Q: What does PBE give for MgCu2-type W2Zr (-3.6% equibiaxial strain in (001))?
A: The mean atomic volume is 18.0 Å3/atom.
Experiment gives unstrained W2Zr (Fd-3m) a volume of 18.40 Å³/atom (diffraction).

Q: What does MACE-MPA-0 (machine-learned potential) give for Cd2MgO3 in No. 164 (+1% equibiaxial strain in (0001))?
A: The mean atomic volume is 12.4 Å3/atom.

Task: estimate the PBE result for AlIn5P6 in No. 6.
Answer: mean atomic volume 25.4 Å3/atom

Task: estimate the PBEsol result for Pd6FeMn in No. 123.
Answer: mean atomic volume 14.2 Å3/atom

Task: estimate the PBE result for Sn2MnZr in No. 25 (FM ordering).
Answer: mean atomic volume 21.9 Å3/atom

Q: What does PBEsol give for NbTaCN in No. 186 (-1.6% equibiaxial strain in (0001))?
A: The mean atomic volume is 10.7 Å3/atom.

Task: estimate the LDA result for Hg3Cd5Te8 in No. 6 (Pm configuration, 33% heteroatomic pairs).
Answer: mean atomic volume 33.3 Å3/atom

Task: estimate the optB88-vdW result for InGaN2 in P3m1 (-1% biaxial strain in the (10-10) plane).
Answer: mean atomic volume 13.9 Å3/atom

Task: estimate the WC result for TaHfC2 in No. 123.
Answer: mean atomic volume 11.6 Å3/atom

Q: What does PBE give for barium peroxide in No. 62?
A: The mean atomic volume is 18.1 Å3/atom.
In experiments on BaO2 (I4/mmm), the volume is 16.33 Å³/atom (diffraction).

Task: estimate the PET-OMAD-S (machine-learned potential) result for ZrSi2N4 in No. 11.
Answer: mean atomic volume 12.4 Å3/atom

Q: What does SevenNet-l3i5 (machine-learned potential) give for W4TaC5 in No. 187?
A: The mean atomic volume is 10.7 Å3/atom.

Q: What does PBEsol give for ZnMgO2 in No. 115 (at 8 gigapascals)?
A: The mean atomic volume is 11.2 Å3/atom.

Q: What does PET-OMat-S (machine-learned potential) give for Sn2Au3Pd3 in No. 25?
A: The mean atomic volume is 17.9 Å3/atom.

Q: What does MACE-MPA-0 (machine-learned potential) give for aluminum nitride in No. 194 (NiAs-type input structure)?
A: The mean atomic volume is 8.4 Å3/atom.
In the lab, AlN (P63mc) shows a volume of 10.43 Å³/atom (diffraction).

Task: estimate the vdW-DF result for HfSnS4 in P2/m.
Answer: mean atomic volume 25.1 Å3/atom

Task: estimate the PBEsol result for AlGa5N6 in No. 6.
Answer: mean atomic volume 11.2 Å3/atom

Q: What does PBEsol give for lithium ditungstate in No. 2 (-1% equibiaxial strain in (001))?
A: The mean atomic volume is 12.2 Å3/atom.
Experimentally, unstrained Li2W2O7 (P-1) has a volume of 12.26 Å³/atom (diffraction).

Task: estimate the PBEsol result for Ru3Ir2NiCu2 in C222.
Answer: mean atomic volume 12.8 Å3/atom

Task: estimate the PET-OMAD-S (machine-learned potential) result for Pd5B in No. 139.
Answer: mean atomic volume 13.7 Å3/atom

Task: estimate the MACE-MPA-0+D3(BJ) (machine-learned potential) result for CaGa2PbO6 in R-3 (at 3 GPa).
Answer: mean atomic volume 13.3 Å3/atom

Q: What does PBEsol give for C54 TiSi2 in Fddd (+2.25% uniaxial strain along [010])?
A: The mean atomic volume is 14.1 Å3/atom.
In the lab, unstrained TiSi2 (Fddd) shows a volume of 14.14 Å³/atom (diffraction).

Task: estimate the r²SCAN result for CdZn3Se2Te2 in Pm.
Answer: mean atomic volume 26.9 Å3/atom

Task: estimate the GFN1-xTB (tight binding) result for GaB3N3P in No. 25.
Answer: mean atomic volume 12.0 Å3/atom